## Pt6ZnSn (space group Fm-3m)
PBEsol results
bulk modulus: 238 GPa

## elemental barium (space group Im-3m), at 1.5 GPa
PET-OMat-S (machine-learned potential) results
volume: 55.3 Å³/atom
experiment: Ba (Im-3m) at ambient pressure: volume = 62.50 Å³/atom (5 K, diffraction)

## CoCuAl2 (space group Fm-3m)
LDA results
volume: 11.6 Å³/atom

## RuCuAl2 (space group P4/mmm)
PBE+D2 results
density of states within about 0.2 eV of the Fermi level: 0.298 states/eV per atom
mean Fermi velocity: 6.608 10⁵ m/s

## hcp elemental magnesium (space group P63/mmc)
PW91 results
remark: without LO-TO splitting
highest zone-center phonon frequency: 277 cm-1
experiment: highest zone-centre phonon = 7.23 THz, or 241 cm⁻¹ (hcp, 290 K, Γ3+ mode, from force-constant fit to measured phonon data)

## CaAlSiH (space group P3m1)
PET-OMAD-S (machine-learned potential) results
bulk modulus: 55 GPa

## WC-type niobium(III) nitride
PBEsol results
density of states within about 0.2 eV of the Fermi level: 0.118 states/eV per atom
Drude plasma energy (mean over directions): 1.660 eV
Drude plasma energy (in the basal plane): 1.778 eV
resistivity times mean free path, ρλ (mean over directions): 57.06 10⁻¹⁶ Ω m²
resistivity times mean free path, ρλ (in the basal plane): 50.56 10⁻¹⁶ Ω m²
resistivity times mean free path, ρλ (along c): 76.81 10⁻¹⁶ Ω m²
experiment: NbN (Fm-3m): plasma energy = 8.89 eV (film, Drude-Lorentz fit to a published dielectric function), plasma energy = 10.6 eV (film, ellipsometry)

## L12 AuCu3 (space group Pm-3m)
PBEsol results
Poisson's ratio (Hill average): 0.353
longitudinal speed of sound in a polycrystal: 4.461 km/s
transverse speed of sound in a polycrystal: 2.127 km/s
elastic Debye temperature: 304.8 K
experiment: Debye temperature = 285 K (calorimetric, ordered)